Computed values

According to r2SCAN, rhombohedral Ni₉ScMg₂ (R3̄m) (+1% (0001) biaxial strain) has a cell parameter a of 4.782 angstrom, a length of lattice vector c of 23.22 angstrom, a theoretical density of 6.736 g/cm³, a ⟨dNN⟩ of 2.471 angstrom, a minimum distance from Sc to its nearest neighbors of 2.761 angstrom and a longest Sc–neighbour distance in the first coordination sphere of 3.317 angstrom.
At the PBEsol level, Sr2CoPd3Al4 (P-4m2) (on the lattice of Sr2CoPd3Ga4) shows a density of states within about 0.2 eV of the Fermi energy of 0.612 states/eV per atom, a spin polarization P close to the Fermi level of 5.81 % and a maximum local spin moment of 0.221 Bohr magnetons.
At the HISS level, tetragonal Al₃Mo₂ (I4/mmm) (+2.4% (001) biaxial strain) shows a density of states within about 0.2 eV of the Fermi energy of 0.267 states/eV per atom, a ΔE vs. the undeformed cell of 17.72 meV per atom and an average in-plane stress (tensile positive) of 7.493 GPa.
According to r2SCAN+D3(BJ), monoclinic AlCuTe₂ (Pm) has an average volume per atom of 26.1 Å^3/atom.
According to r2SCAN, orthorhombic HgPb₃Se₂Te₂ (Amm2) has a me* of 0.20 m_e.
At the HSE06+D3(BJ) level, orthorhombic Mo₃NbS₈ (Imm2) shows a computed E_gap of 0.00 eV.
According to HSE06, rhombohedral BiY₂SbO₆ (R3) (remark: doubtful) has a computed Eg^dir of 4.649 eV.
According to HSE06, trigonal Hf₆CN₂ (P3̄1m) ((101̄0)-plane biaxial strain: -1.5%, cell clamped out of plane) has a density of states within about 0.2 eV of the Fermi energy of 0.608 states/eV per atom, a ΔE vs. the undeformed cell of 10.42 meV per atom and an average in-plane stress (tensile positive) of -7.137 GPa.
According to r2SCAN, orthorhombic Mn₂Pd₃Fe₃ (Pmmm) (+1.6% (001) biaxial strain) (remark: not the ground state) has a longest Fe–neighbour distance in the first coordination sphere of 2.849 angstrom and an ε⊥ (normal to the (001) plane) of -1.731 %.
According to PBEsol, cubic Zr₂La₂S₇ (Fd3̄m) has a bulk elastic modulus of 80 GPa.
According to PBEsol, Fe5PtPdNi (Amm2) (+1% biaxial strain in the (001) plane) has an average volume per atom of 12.3 Å^3/atom.
According to MACE-MPA-0 (machine-learned potential), tetragonal NiK₂Cl₅ (I4mm) has an average volume per atom of 28.8 Å^3/atom.
According to r2SCAN, orthorhombic In₁₂NiCo₃ (Amm2) has an average volume per atom of 20.7 Å^3/atom.
According to r2SCAN+D3(BJ), C8H20Cu2I2N4S4 (P-1) (at 0.5 GPa) has a cell parameter a of 7.293 angstrom, a b-axis length of 7.778 angstrom, a length of lattice vector c of 9.154 angstrom, a theoretical density of 2.432 g/cm³, a ⟨dNN⟩ of 1.283 angstrom and a minimum distance from I to its nearest neighbors of 2.597 angstrom. Measurements on C8H20Cu2I2N4S4 (P-1) find a = 7.429, b = 8.076, c = 9.614 Å (single crystal, 296 K, single-crystal X-ray diffraction, on the paper's own axes).
According to PBEsol, hexagonal PdCaO₃ (P6₃mc) has a hole eff. mass (directional harmonic avg.) of 2.008 m_e.
At the PET-OMat-S (machine-learned potential) level, rhombohedral Sr₂SbI (R3̄m) shows a C44 of 10.60 GPa, a Poisson's ratio (Voigt–Reuss–Hill average) of 0.259, a polycrystalline longitudinal elastic wave velocity vl of 2.946 km/s, a polycrystalline transverse sound velocity of 1.680 km/s and an elastic Debye temperature θD of 161.3 K.